First-principles data

According to hybrid DFT (HSE06), tetragonal perovskite lead titanate ((001) biaxial strain, ε = -1%) has a calculated E_gap of 2.97 eV.

At the PBE0 level, mercury telluride (F-43m) shows a calculated E_gap of 0.00 eV. When it is measured, the band gap is 0 eV (a semimetal, at an unstated temperature).